DFT results

When Ni3S4 (space group Fd-3m) is calculated with PET-OMAD-S (machine-learned potential), the bulk modulus is 139 GPa.
We ran PBE on Tl2Te5 (space group I4/m) and found that its bulk modulus is 10 GPa.
We ran rev-vdW-DF2 on SbBN2 (space group P-3m1) and found that its bulk modulus is 69 GPa.
We ran PBEsol on CuSe (space group F-43m) and found that its bulk modulus is 81 GPa.
When monoclinic Pb₂ZnSSe₂ (space group Cm) is calculated with MACE-MPA-0 (machine-learned potential), the bulk modulus is 12 GPa.
When IrCu (space group P4/mmm) is calculated with MACE-MPA-0 (machine-learned potential), the bulk modulus is 217 GPa.
We ran PBEsol on SrHfSb2Te2 (space group P4mm) and found that its bulk modulus is 59 GPa.
We ran PET-OMAD-S (machine-learned potential) on GaAlAsSb (space group R3m) and found that its bulk modulus is 54 GPa.
When hexagonal Co₂RuCu (space group P6̄m2) is calculated with MACE-MPA-0 (machine-learned potential), the bulk modulus is 185 GPa.
When trigonal Cd₂ZnSeTe₂ (space group P3m1) is calculated with PBE, the bulk modulus is 42 GPa.
When tetragonal Ba₂PbSn₃O₉ (space group P4/mmm) is calculated with MACE-MPA-0 (machine-learned potential), the bulk modulus is 136 GPa.
When B2 TaMo is calculated with PBE, the bulk modulus is 231 GPa.
When double perovskite Ba₂ScNbO₆ is calculated with SevenNet-0+D3(BJ) (machine-learned potential), the bulk modulus is 146 GPa.
When trigonal RhCo (space group P3m1) (P3m1 order with 38% unlike pairs) is calculated with MACE-MPA-0 (machine-learned potential), the bulk modulus is 228 GPa.
When rock-salt CaO (space group Fm-3m) is calculated with PBE, the bulk modulus is 110 GPa. As measured, it has a bulk modulus of 114 GPa (rocksalt, adiabatic).
When Si (at 8 GPa) is calculated with PBE+D3(BJ), the bulk modulus is 127 GPa. Measurements on Si (Fd-3m) at ambient pressure find a bulk modulus of 98.8 GPa (300 K).
When anti-NiAs-type NbN is calculated with PBEsol, the bulk modulus is 342 GPa. Experiment gives NbN (hexagonal epsilon, P63/mmc) a bulk modulus of 373 GPa (ceramic, 300 K, ultrasonic measurements).
We ran rigid-ion Morse (force field) on wurtzite MgO and found that its bulk modulus is 115 GPa. Experimentally, MgO (B1 halite (rocksalt), Fm-3m) has a bulk modulus of 159.6 GPa (single crystal, single-crystal synchrotron XRD in diamond-anvil cell).
We ran SevenNet-l3i5 (machine-learned potential) on rhombohedral GeSc₂Se₂Te₂ (space group R3̄m) and found that its bulk modulus is 14 GPa.
When InSbSeTe2 (space group R3m) is calculated with PET-MAD-S 1.6+D3(BJ) (machine-learned potential), the bulk modulus is 31 GPa.
When tetragonal SnSi₅ (space group I4̄m2) (on the lattice of GeSi5) is calculated with PET-OMat-S (machine-learned potential), the bulk modulus is 105 GPa.
When monoclinic Y₂ZnZrO₆ (space group P2₁/c) is calculated with MACE-MPA-0+D3(BJ) (machine-learned potential), the bulk modulus is 164 GPa.
When tetragonal Sr₂ScTaO₆ (space group P4/mmm) is calculated with MACE-MPA-0 (machine-learned potential), the bulk modulus is 153 GPa.
When tetragonal TaRuNiAl (space group P4mm) is calculated with PBEsol, the bulk modulus is 209 GPa.
We ran PET-MAD-S 1.6 (machine-learned potential) on monoclinic HfZr₄C₂N₃ (space group Cm) and found that its bulk modulus is 213 GPa.
We ran PET-MAD-S 1.6 (machine-learned potential) on rhombohedral CdCu₄S₅ (space group R3m) and found that its bulk modulus is 81 GPa.
When trigonal ordered In₀.₅Ga₀.₅Sb (space group P3m1) is calculated with PET-OMAD-S (machine-learned potential), the bulk modulus is 44 GPa.
We ran PBEsol on zinc-blende HfC and found that its bulk modulus is 167 GPa. When HfC (B1 NaCl, Fm-3m) is measured, the bulk modulus is 242 GPa (298 K).
We ran r2SCAN on Ag and found that its bulk modulus is 104 GPa. Experiment gives it a bulk modulus of 101 GPa.
We ran PBEsol on trigonal GaAl₂N₃ (space group P3m1) and found that its bulk modulus is 198 GPa.
When rock-salt PbSe (space group Fm3̄m) is calculated with rev-vdW-DF2, the bulk modulus is 50 GPa. When it is measured, the bulk modulus is 47.9 GPa (rock salt, 298 K, high-pressure neutron powder diffraction).
When monoclinic MnCo₃ (space group C2/m) is calculated with MEAM (force field), the bulk modulus is 187 GPa.